Calculated properties

A neutral Cd vacancy (site 1 of 3) in MgCd6ZnSe8 [P-42m] (32-atom cell, from the pure elements) was studied in hybrid DFT (HSE06) (remark: doubtful: it includes the strain energy of another functional's geometry), where its formation energy E_f equals 4.62 eV.
Within DFT (PBEsol), W2Al3Ge [Amm2] (remark: doubtful: the cell and its end members may not have kept one structure) is found to have a mixing enthalpy with respect to I4/mmm WGe₂ and I4/mmm WAl₂ of -30.20 meV atom⁻¹.
Within MACE-MPA-0 (machine-learned potential), a Hᵢ⁰ center in CaGe₃S₄ [Pm] (32-atom supercell, referenced to the pure elements) (remark: doubtful: it includes the strain energy of another functional's geometry) is found to have a formation energy E_f of 0.54 eV.
A v_V⁰ center in Mg₃VO₄ [Pm3̄m] (32-site supercell) was studied in DFT (PBEsol) (remark: doubtful: the moment doesn't fit the electron count, so bands are partly filled on this k-mesh), where its total magnetic moment per cell equals 1.282 Bohr magnetons and its largest on-site spin moment equals 2.320 Bohr magnetons.
A15 Mo3Si [Pm-3n] was studied in r2SCAN+D3(BJ)-ATM+SOC, where its near-Fermi-level density of states (DOS, window half-width ≈ 0.4 eV) equals 0.463 states/eV per atom.
The (0001) surface plane of Ir₂Rh [P3̄m1] (film thickness 19.8 Å) was studied in hybrid DFT (HSE06), where its E_vac − EF equals 5.55 eV.
Within DFT (r2SCAN), RbKZn₂P₂ [P3̄m1] (remark: doubtful) is found to have a me* of 0.18 m0.
Within DFT (r2SCAN), LuBiO₄ [C2/c] is found to have a ΔHf of -2.18 eV per atom.
Within hybrid DFT (HSE06), Si₄CSn₂Ge [Cm] is found to have a ΔHf of 0.48 eV per atom.
An Ag_Cu center in delafossite copper aluminum dioxide [R3̄m] (on 1 of 16 sublattice sites) was studied in hybrid DFT (HSE06), where its ΔE_sub equals 0.86 eV.
A Ga_Ni center in FeCo₂Ni [R3m] (11.1% Ga doping) was studied in DFT (PBEsol), where its a-axis length equals 2.460 angstrom, its lattice parameter c equals 24.32 angstrom, its average nearest-neighbor distance at the 12-coordinate dopant site equals 2.499 angstrom and its atomic volume change ΔΩ/Ω0 equals 0.278 %.
Within DFT (PBEsol), a Mn_Co center in IrRhCoCu [P3m1] (on 1 of 9 sublattice sites) is found to have a ΔE_sub of -0.32 eV.
Within r2SCAN+SOC, a Sb_Si center (5-fold site) in Ba₂Al₄Si₃Ge [C222] (on 1 of 9 sublattice sites) (remark: doubtful: it includes the strain energy of another functional's geometry) is found to have a ΔE_sub of -0.13 eV.
Within hybrid DFT (HSE06), VCr₂Mn [I4/mmm] is found to have a near-Fermi-level density of states (DOS, window half-width ≈ 0.4 eV) of 0.331 states/eV per atom.
Within hybrid DFT (HSE06), a Si_Ga center in Li₂InGaSe₄ [I4̄] (on 1 of 5 sublattice sites) is found to have a computed largest energy gap near the Fermi level of 2.740 eV and a computed electronic gap between occupied and empty levels of 0.000 eV.
Within PET-OMat-S (machine-learned potential), Li₆Ce₂Bi₃As [Cm] is found to have a VRH shear modulus G of 27.37 GPa, an aggregate Young's modulus Y (VRH) of 65.93 GPa, a highest Γ-point phonon frequency of the simulation cell of 378.6 1/cm, a mixing enthalpy with respect to P3̄m1 Li₃CeAs₂ and P3̄m1 Li₃CeBi₂ of 18.50 meV atom⁻¹, a polycrystalline Poisson's ratio ν (Hill average) of 0.204 and a longitudinal sound speed in the polycrystalline material of 3.439 km s⁻¹.
A V_Mo⁰ center in HfZrMoRh [P4mm] (32-site supercell) was studied in r2SCAN+SOC, where its near-Fermi-level density of states (DOS, window half-width ≈ 0.4 eV) equals 0.837 states/eV per atom.
Within DFT (r2SCAN), a P_Se center (site 1 of 5) in ordered CdSe₀.₆₂₅Te₀.₃₇₅ [Pm] (on 1 of 10 sublattice sites) is found to have an a-axis length of 7.268 angstrom, a cell length b of 4.377 angstrom, a lattice parameter c of 15.52 angstrom, an average nearest-neighbor distance at the 4-coordinate dopant site of 2.503 angstrom and an atomic volume change ΔΩ/Ω0 of -0.919 %.
Within DFT (PBEsol), Na substituting for Ti in B11 TiAu [P4/nmm] (25% Na) is found to have a near-Fermi-level density of states (DOS, window half-width ≈ 0.4 eV) of 1.064 states/eV per atom.
Within DFT (PBEsol), TaNb₂Mo₃ [P2/m] is found to have a volume of 16.3 Å3/atom.
Within rVV10, Nb2Se [P4/nmm] is found to have a volume of 19.8 Å3/atom. In experiments on Nb2Se (C2/m), the volume is 18.51 Å³/atom (diffraction).
Within DFT (r2SCAN), a neutral Mn-on-Fe antisite in MnZnFe4O8 [F-43m] (28-atom cell) is found to have a near-Fermi-level density of states (DOS, window half-width ≈ 0.4 eV) of 0.256 states/eV per atom, a spin polarisation of the electronic states near the Fermi level of -72.74 %, a total magnetic moment per cell of 47 Bohr magnetons and a largest on-site spin moment of 4.233 Bohr magnetons.
A V_Bi⁰ center in Y₅Ni₂Bi [Fmmm] (32-site supercell) was studied in DFT (r2SCAN), where its mean outward displacement of first-shell atoms from the defect site equals -0.002 angstrom and its greatest distance moved by any host atom equals 0.073 angstrom.
Within hybrid DFT (HSE06), the (010) surface plane of Ga₄BNP₄ [Cm] (film thickness 3.6 Å) is found to have a surface energy of 0.44 J/m^2.